First-principles data

| compound | symmetry | case | theory | result | experimental value |
|---|---|---|---|---|---|
| NbW$_5$ | #65 | - | PBEsol | lattice parameter along the a axis 3.167 angstrom; lattice constant b 4.482 angstrom; lattice parameter c 13.47 angstrom; density 17.57 g/cm3; ⟨d$_{NN}$⟩ 2.725 angstrom; shortest W–X distance (X in the first shell) 2.719 angstrom | - |
| Ni$_2$AlFe | #123 | +1.5% [001] uniaxial strain | PBE | lattice parameter along the a axis 2.658 angstrom; lattice parameter c 6.676 angstrom; density 7.049 g/cm3; ⟨d$_{NN}$⟩ 2.504 angstrom; shortest Fe–X distance (X in the first shell) 2.534 angstrom; maximum first-shell bond length around iron 2.658 angstrom | - |
| HgZn$_3$S$_3$Te | #8 | +0.75% [001] uniaxial strain | PBEsol | lattice parameter along the a axis 14.92 angstrom; lattice constant b 3.946 angstrom; lattice parameter c 6.942 angstrom; density 5.679 g/cm3; ⟨d$_{NN}$⟩ 2.406 angstrom; shortest S–X distance (X in the first shell) 2.350 angstrom | - |
| B2NP | P-3m1 | - | rVV10 | lattice parameter along the a axis 2.637 angstrom; lattice parameter c 14.57 angstrom; density 2.520 g/cm3; ⟨d$_{NN}$⟩ 1.665 angstrom | - |
| InCrO$_3$ | #33 | spin-restricted | PBE | lattice parameter along the a axis 5.290 angstrom; lattice constant b 5.289 angstrom; lattice parameter c 7.501 angstrom; density 6.799 g/cm3; ⟨d$_{NN}$⟩ 2.000 angstrom | - |
| Pb$_2$TiSnO$_6$ | #123 | under 10 GPa | PBEsol | lattice parameter along the a axis 3.941 angstrom; lattice parameter c 7.839 angstrom; density 9.232 g/cm3; ⟨d$_{NN}$⟩ 2.098 angstrom; shortest Ti–X distance (X in the first shell) 1.890 angstrom; maximum first-shell bond length around titanium 1.971 angstrom | - |
| rock-salt NaF | - | - | r²SCAN | lattice parameter along the a axis 4.571 angstrom; density 2.919 g/cm3; ⟨d$_{NN}$⟩ 2.286 angstrom; shortest Na–X distance (X in the first shell) 2.286 angstrom; maximum first-shell bond length around sodium 2.286 angstrom | a = 4.634 Å (villiaumite, rock salt, 298 K, X-ray diffraction), density 2.79 g/cm³ (villiaumite, cubic) |
| PtS2 | P-3m1 | - | PBE+D3(BJ) | lattice parameter along the a axis 3.584 angstrom; lattice parameter c 4.639 angstrom; density 8.340 g/cm3; ⟨d$_{NN}$⟩ 2.396 angstrom | a = 3.543, c = 5.039 Å (Cd(OH)2 type, 293 K, X-ray powder diffraction), density 7.66 g/cm³ (hexagonal, powder) |
| YTaO$_4$ | #115 | under 1.5 GPa | PBEsol | lattice parameter along the a axis 3.548 angstrom; lattice parameter c 5.300 angstrom; density 8.312 g/cm3; ⟨d$_{NN}$⟩ 2.096 angstrom; shortest Ta–X distance (X in the first shell) 2.024 angstrom; maximum first-shell bond length around tantalum 2.261 angstrom | YTaO4 (phase not stated) at ambient pressure: density 7.5 g/cm³ (Nb-activated phosphor) |
| YSc$_3$AlInN$_6$ | #25 | - | PBEsol | lattice parameter along the a axis 3.194 angstrom; lattice constant b 4.576 angstrom; lattice parameter c 9.526 angstrom; density 5.363 g/cm3; ⟨d$_{NN}$⟩ 2.221 angstrom | - |
| Ni$_2$GaBi | #31 | +0.8% isotropic strain within the (001) plane | PBE | lattice parameter along the a axis 4.080 angstrom; lattice constant b 6.278 angstrom; lattice parameter c 5.135 angstrom; density 10.00 g/cm3; ⟨d$_{NN}$⟩ 2.541 angstrom; shortest Ni–X distance (X in the first shell) 2.460 angstrom | - |
| Co$_3$NiSi$_8$ | #221 | under 12 GPa | PBEsol | lattice parameter along the a axis 5.238 angstrom; density 5.318 g/cm3; ⟨d$_{NN}$⟩ 2.265 angstrom; shortest Ni–X distance (X in the first shell) 2.283 angstrom; maximum first-shell bond length around nickel 2.283 angstrom; ΔV/V$_0$ -5.435 % | - |
| mixed-valence perovskite CsAuI$_3$ | - | - | r²SCAN | lattice parameter along the a axis 8.363 angstrom; lattice parameter c 12.26 angstrom; density 5.506 g/cm3; ⟨d$_{NN}$⟩ 2.967 angstrom | a = 8.284, c = 12.092 Å (297 K, diffraction) |
| Zr2TiGeO8 | Cm | +2% biaxial strain in the (100) plane | r²SCAN | lattice parameter along the a axis 12.34 angstrom; lattice constant b 3.929 angstrom; lattice parameter c 6.992 angstrom; density 4.424 g/cm3; ⟨d$_{NN}$⟩ 1.896 angstrom; shortest Ti–X distance (X in the first shell) 1.815 angstrom | - |
| wurtzite GaAs | P63mc | - | PBE | lattice parameter along the a axis 4.066 angstrom; lattice parameter c 6.700 angstrom; density 5.007 g/cm3; ⟨d$_{NN}$⟩ 2.495 angstrom; minimum distance from Ga to any other atom 2.495 angstrom | a = 3.989, c = 6.564 Å (powder); GaAs (cubic, F-43m): density 5.32 g/cm³ (298 K) |
| W2CuAl5 | P4/mmm | - | r²SCAN | lattice parameter along the a axis 3.760 angstrom; lattice parameter c 8.179 angstrom; density 8.130 g/cm3; ⟨d$_{NN}$⟩ 2.659 angstrom; shortest Cu–X distance (X in the first shell) 2.659 angstrom; maximum first-shell bond length around copper 2.713 angstrom | - |
| Tc$_2$Al | #139 | - | PBEsol | lattice parameter along the a axis 2.952 angstrom; lattice parameter c 9.469 angstrom; density 8.970 g/cm3; ⟨d$_{NN}$⟩ 2.599 angstrom; shortest Tc–X distance (X in the first shell) 2.582 angstrom; maximum first-shell bond length around technetium 3.214 angstrom | a = 2.977, c = 9.476 Å (MoSi2 type), density 8.895 g/cm³ (X-ray) |
| LaPd$_2$Sb$_2$ | #129 | - | r²SCAN | lattice parameter along the a axis 4.696 angstrom; lattice parameter c 10.42 angstrom; density 8.606 g/cm3; ⟨d$_{NN}$⟩ 2.804 angstrom; shortest Sb–X distance (X in the first shell) 2.605 angstrom; maximum first-shell bond length around antimony 2.694 angstrom | a = 4.568, c = 10.266 Å (CaBe2Ge2 type, polycrystal, x-ray diffraction) |
| InAlSb$_2$ | #115 | +1% isotropic strain within the (110) plane | PBEsol | lattice parameter along the a axis 4.486 angstrom; lattice parameter c 6.386 angstrom; density 4.979 g/cm3; ⟨d$_{NN}$⟩ 2.725 angstrom; shortest In–X distance (X in the first shell) 2.814 angstrom; maximum first-shell bond length around indium 2.814 angstrom | - |
| Pb2ZrTiO6 | P4mm | +2.4% biaxial strain in the (001) plane | r²SCAN | lattice parameter along the a axis 4.110 angstrom; lattice parameter c 8.211 angstrom; density 7.775 g/cm3; ⟨d$_{NN}$⟩ 2.093 angstrom; shortest O–X distance (X in the first shell) 1.784 angstrom; maximum first-shell bond length around oxygen 2.109 angstrom | - |
| rhombohedral BiFeO3 | R3c | +1% biaxial strain in the (0001) plane | PBE | lattice parameter along the a axis 5.675 angstrom; lattice parameter c 13.92 angstrom; density 8.029 g/cm3; ⟨d$_{NN}$⟩ 2.029 angstrom; shortest Fe–X distance (X in the first shell) 1.961 angstrom; maximum first-shell bond length around iron 2.182 angstrom | unstrained BiFeO3 (R3c): density 8.37 g/cm³; unstrained BiFeO3 (rhombohedrally distorted perovskite R3c): a = 5.58, c = 13.9 Å |
| stannite Cu2CdGeSe4 | I-42m | +1.5% biaxial strain in the (110) plane | r²SCAN | lattice parameter along the a axis 5.786 angstrom; lattice parameter c 11.25 angstrom; density 5.539 g/cm3; ⟨d$_{NN}$⟩ 2.451 angstrom; shortest Se–X distance (X in the first shell) 2.415 angstrom; maximum first-shell bond length around selenium 2.686 angstrom | unstrained Cu2CdGeSe4 (I-42m): a = 5.75 Å; unstrained Cu2CdGeSe4 (stannite, I-42m): density 5.707 g/cm³ (300 K, X-ray) |
| B3 AlAs | - | - | PBEsol | lattice parameter along the a axis 5.681 angstrom; density 3.691 g/cm3; ⟨d$_{NN}$⟩ 2.460 angstrom; minimum distance from Al to any other atom 2.460 angstrom | a = 5.661 Å (zincblende, 298 K), density 3.76 g/cm³ (zincblende) |
| TaRuIrCo | #47 | -0.8% [100] uniaxial strain | r²SCAN | lattice parameter along the a axis 3.738 angstrom; lattice constant b 3.815 angstrom; lattice parameter c 3.865 angstrom; density 16.06 g/cm3; ⟨d$_{NN}$⟩ 2.671 angstrom; shortest Ru–X distance (X in the first shell) 2.671 angstrom | - |
| CdSO4 (cadmium(II) sulfate) | F-43m | under 1.5 GPa | r²SCAN | lattice parameter along the a axis 8.244 angstrom; density 2.471 g/cm3; ⟨d$_{NN}$⟩ 1.567 angstrom | CdSO4 (Pmn21) at ambient pressure: density 4.69 g/cm³ (293 K) |
| HfZrN2 | Amm2 | - | PBEsol | lattice parameter along the a axis 5.415 angstrom; lattice constant b 3.143 angstrom; lattice parameter c 5.444 angstrom; density 10.67 g/cm3; ⟨d$_{NN}$⟩ 2.258 angstrom | - |
| PtNi$_5$ | #65 | - | PBE | lattice parameter along the a axis 3.617 angstrom; lattice constant b 10.79 angstrom; lattice parameter c 3.618 angstrom; density 11.49 g/cm3; ⟨d$_{NN}$⟩ 2.510 angstrom; shortest Ni–X distance (X in the first shell) 2.485 angstrom | - |
| CoNiGeSi | #26 | -2.25% isotropic strain within the (100) plane | PBE | lattice parameter along the a axis 3.388 angstrom; lattice constant b 5.773 angstrom; lattice parameter c 5.165 angstrom; density 7.176 g/cm3; ⟨d$_{NN}$⟩ 2.300 angstrom; shortest Si–X distance (X in the first shell) 2.283 angstrom | - |
| Ta$_3$Nb$_2$Ru$_5$ | #10 | - | PBE | lattice parameter along the a axis 6.976 angstrom; lattice constant b 3.081 angstrom; lattice parameter c 7.477 angstrom; density 12.82 g/cm3; ⟨d$_{NN}$⟩ 2.659 angstrom; lattice angle β of the conventional cell 96.15 degrees | - |
| tetragonal WSi$_2$ | #139 | - | PBEsol | lattice parameter along the a axis 3.206 angstrom; lattice parameter c 7.828 angstrom; density 9.905 g/cm3; ⟨d$_{NN}$⟩ 2.599 angstrom | a = 3.21 Å (MoSi2 type), density 9.9 g/cm³ (300 K) |
| PdAuSn8 | C222 | -1.6% uniaxial strain along [010] | PBEsol | lattice parameter along the a axis 6.508 angstrom; lattice constant b 11.32 angstrom; lattice parameter c 6.522 angstrom; density 8.657 g/cm3; ⟨d$_{NN}$⟩ 2.791 angstrom; shortest Au–X distance (X in the first shell) 2.846 angstrom | - |
| La$_5$Ge$_3$ | #193 | - | PBEsol | lattice parameter along the a axis 8.918 angstrom; lattice parameter c 6.761 angstrom; density 6.508 g/cm3; ⟨d$_{NN}$⟩ 3.105 angstrom | a = 8.958, c = 6.795 Å (Mn5Si3 type, x-ray diffraction) |